Computed values

lithium orthothiostannate (space group I-4) (compare: structure) was studied in PBE against the same structure, where its energy in PBE above the lower structure in its try's report equals 34 meV per atom.
Within HSE, chalcopyrite-type CuPN2 is found to have a volume of 10 Å³ per atom.
Within GGA-PBE, Zr3FeOs5 (space group R-3m) is found to have a density of 14.28 g/cm³, an energy above competing phases of 10 meV/atom, a cohesive energy of 7.65 eV/atom and a states at Fermi level of 0.92 per eV per atom.
YMgPd2 (space group Fm-3m) (compare: mixture) was studied in LDA against the same mixture, where its energy in LDA above the mixture of its competing phases equals 29 meV per atom.
Within r²SCAN, RuRh3ZnAl3 (space group R-3m) is found to have a shear modulus of 117 GPa and a Young's modulus of 297 GPa.
Sr4Ca2Cd3 (space group I4/mcm) was studied in r²SCAN, where its formation energy equals -0.2 eV per atom.
Within r²SCAN+U, CrO(SO4) (space group C2/c) is found to have a volume of 11 Å³ per atom.
Ti3Os (space group Pm-3n) was studied in GGA-PBE, where its magnetic moment equals 0.0 μB per atom.
Within HSE06+D3, α-Hg3S2Cl2 is found to have a volume of 25 Å³ per atom. As measured, Hg3S2Cl2 (I213) has a volume of 25.52 Å³/atom (diffraction).
antimony telluroiodide (space group C2/m) was studied in GGA-PBE, where its magnetic moment equals 0.0 μB per atom.
Mn3BC (space group Cmcm) was studied in r²SCAN, where its magnetic moment equals 1.5 μB per atom.
Within GGA-PBE, NdRh2Si2 (space group I4/mmm) is found to have a density of 7.86 g/cm³, an energy above competing phases of -80 meV/atom and a states at Fermi level of 0.52 per eV per atom.